First-principles data

In3PAs2 (space group P3m1, No. 156) ([0001] axis strained uniaxially by +1%) was studied in PET-OMat-S (machine-learned potential) (remark: without LO-TO splitting), where its highest optical phonon frequency at Γ equals 287 1/cm.
Within HSE06@PBE, Li2PNO2 (space group Cmc21, No. 36) (ε_biax = +3% in the (010) plane, all other strains zero) is found to have a computed energy band gap of 7.0 eV.
Experiment gives Ni (Fm-3m) a volume of 10.94 Å³/atom (diffraction). Ni (space group Fm-3m) (no spin) was studied in DFT (r2SCAN), where its volume equals 10 Å³/atom.
Within DFT (PBEsol), ordered Ga0.2Al0.8As (space group Cm, No. 8) is found to have an E_form of -0.4 eV per atom.
Measurements on unstrained CrP (Pnma) find a volume of 12.47 Å³/atom (diffraction). MnP-type CrP (biaxially strained by +0.75% in the (001) plane) was studied in DFT (PBEsol), where its volume equals 12 Å³/atom.
A nanosheet of ordered In0.5Ga0.5Se was studied in PBE+D3(BJ) (remark: doubtful), where its ionisation energy equals 6.1 eV.
Within DFT (PBE), In2AlP2As (space group P3m1, No. 156) (at 1 GPa) is found to have an a of 4.140 Å, a c-axis lattice parameter of 10.12 Å, a theoretical density of 4.349 g/cm^3, an average distance from each atom to its closest neighbor of 2.481 Å, a shortest Al–X distance (X in the first shell) of 2.363 Å and a longest Al bond length in the first coordination shell of 2.509 Å.
Within SevenNet-l3i5 (machine-learned potential), ordered Ge0.5Si0.5OS (space group C2, No. 5) is found to have a volume of 20 Å³/atom.
Within rev-vdW-DF2, MoPF (space group P-6m2) is found to have a DOS near EF (about ±0.2 eV) of 0.858 states/eV per atom, a spin polarization around the Fermi energy of 35.86 % and a largest local magnetic moment (spin contribution) of 0.533 μB.
C14 Laves phase YRe2 was studied in PET-MAD-S 1.6 (machine-learned potential), where its volume equals 19 Å³/atom.
A sheet of Mo2SSe3 (+0.75% biaxial strain in its plane) was studied in HSE06@PBE, where its computed energy band gap equals 2.1 eV.
In experiments on unstrained AuSn4 (Aea2), the volume is 24.84 Å³/atom (diffraction). eta-AuSn4 (space group Ccce, No. 68) (biaxially strained by +1.5% in the (010) plane) was studied in PET-MAD-S 1.6 (machine-learned potential), where its volume equals 26 Å³/atom.
Within DFT (PBEsol), a nanosheet of ordered WTe0.75S1.25 (biaxially strained in plane by -0.75%) (remark: doubtful) is found to have a vacuum work function of 5.1 eV.
4H-Ge (space group P63/mmc, No. 194) (biaxially strained by +1% in the (0001) plane) was studied in PW91, where its strain energy per atom equals 1.809 meV/atom and its mean in-plane stress (negative in compression) equals 1.309 GPa.
TiNb2MoN4 (space group P3m1, No. 156) (biaxially strained by -1% in the (11-20) plane) was studied in revPBE, where its DOS near EF (about ±0.2 eV) equals 0.406 states/eV per atom.
Within TPSS, wurtzite CdS (space group P63mc) (remark: doubtful: it includes the strain energy of another functional's geometry) is found to have an energy difference ΔE with respect to the zincblende phase of -3.74 meV/atom.
Within DFT (PBEsol), CoPt2Ni (space group P3m1, No. 156) (biaxially strained by +1.5% in the (0001) plane) is found to have a computed energy band gap of 0.0 eV.
Within DFT-LDA, ordered In0.5Ga0.5Sb0.5As0.5 (space group Cm, No. 8) is found to have an E_form of -0.1 eV per atom.
Within DFT-LDA, NbMoCr2Al2C2 (space group P3m1, No. 156) is found to have an a of 2.928 Å, a c-axis lattice parameter of 12.99 Å, a theoretical density of 6.384 g/cm^3 and an average distance from each atom to its closest neighbor of 2.162 Å.
HfZrTiN3 (space group P3m1, No. 156) (biaxially strained by -1.2% in the (0001) plane) was studied in DFT (r2SCAN), where its (0001) out-of-plane strain equals 1.010 %.
Within r2SCAN+rVV10, MoReSe4 (space group Cm) (on the lattice of MoReS4) is found to have a DOS near EF (about ±0.2 eV) of 0.351 states/eV per atom.
Within HSE06@PBE, ordered Ba0.5Ca0.5WO4 (space group I-4, No. 82) is found to have a computed minimum direct band gap of 6.146 eV.
Cu2GaScO4 (space group P-3m1, No. 164) was studied in hybrid DFT (HSE06), where its computed energy band gap equals 2.5 eV.
When unstrained GaFeO3 (orthorhombic Pna21) is measured, the band gap is 2.2 eV (powder, 300 K, UV-vis diffuse reflectance). Within DFT (PBEsol), GaFeO3 (space group R-3, No. 148) ([1-100] axis strained uniaxially by -1.5%) (remark: doubtful) is found to have a computed energy band gap of 0.6 eV.